Simulation summary

D019 Fe₃Ge (space group No. 194)
functional: HSE06
net μ_spin per cell: 48.42 μ_B
largest single-site spin moment (m_max): 2.854 μ_B
observed: ordered moment = 2 μB (hexagonal kagome, Mn3Sn type, for Fe)

SiGe₂N₄ (space group No. 11), substitutional B impurity at the Ge site (BGe) (site 2 of 2), site fraction 1/8
functional: GGA-PBEsol
remark: doubtful: the cell isn't fully relaxed
net μ_spin per cell: 0.677 μ_B
largest single-site spin moment (m_max): 0.172 μ_B

PbP2O6 (space group P21/c), neutral H interstitial, 72-atom cell
functional: r2SCAN+rVV10
net μ_spin per cell: 1 μ_B
largest single-site spin moment (m_max): 0.217 μ_B

CdZn₅SSe₅ (space group No. 156), substitutional Ga impurity at the Zn site (GaZn) (site 1 of 5), site fraction 1/15
functional: LDA
remark: doubtful: the moment doesn't fit the electron count, so bands are partly filled on this k-mesh
net μ_spin per cell: 0.875 μ_B
largest single-site spin moment (m_max): 0.267 μ_B

SrCaCr2O8 (space group I-4m2), neutral Cr vacancy (site 2 of 2), 36-atom cell
functional: r2SCAN+rVV10
net μ_spin per cell: 6 μ_B
largest single-site spin moment (m_max): 1.402 μ_B

GeS₂ (space group No. 122), substitutional Fe impurity at the Ge site (FeGe), site fraction 1/16
functional: LDA
net μ_spin per cell: 4 μ_B
largest single-site spin moment (m_max): 2.813 μ_B

Li₂PbF₆ (space group No. 146), neutral F vacancy defect (VF) (site 1 of 2), 36-atom simulation cell
functional: r2SCAN+rVV10
net μ_spin per cell: 1 μ_B
largest single-site spin moment (m_max): 0.170 μ_B

MgAc2O4 (space group I4/mmm), P substituting for O (next to 2 Mg), 1 in 20
functional: LDA (VWN)
net μ_spin per cell: 1 μ_B
largest single-site spin moment (m_max): 0.387 μ_B

β-PbO2 (space group P42/mnm), Rh substituting for Pb, 1 in 8
functional: HISS
remark: doubtful
net μ_spin per cell: 1 μ_B

ZnSnF₆ (space group No. 148), substitutional Ga impurity at the Sn site (GaSn), site fraction 1/4
functional: optB88-vdW
net μ_spin per cell: 1 μ_B
largest single-site spin moment (m_max): 0.097 μ_B

β-BeO, substitutional Ru impurity at the Be site (RuBe), site fraction 1/16
functional: MS0
net μ_spin per cell: 2 μ_B
largest single-site spin moment (m_max): 1.516 μ_B

MgMnAu₁₄ (space group No. 123), neutral O interstitial (Oᵢ), 32-atom simulation cell
functional: LDA
remark: doubtful
net μ_spin per cell: 8.729 μ_B

Cs2Al2As2O9 (space group P-1), Sn substituting for As, 1 in 8
functional: MGGAC
net μ_spin per cell: 1.006 μ_B
largest single-site spin moment (m_max): 0.758 μ_B

zinc-blende MgTe, substitutional Sn impurity at the Te site (SnTe), site fraction 1/27
functional: HSE06
net μ_spin per cell: 2 μ_B
largest single-site spin moment (m_max): 0.588 μ_B

CaCrF5 (space group C2/m), Ni substituting for Cr (site 1 of 2), 1 in 4
functional: GGA-PBEsol
remark: doubtful
net μ_spin per cell: 0.400 μ_B
largest single-site spin moment (m_max): 2.509 μ_B

Mg₂CdZnO₄ (space group No. 6), neutral Mg vacancy defect (VMg) (site 1 of 4), 32-atom simulation cell
functional: GGA-PBEsol
net μ_spin per cell: 1.983 μ_B
largest single-site spin moment (m_max): 0.438 μ_B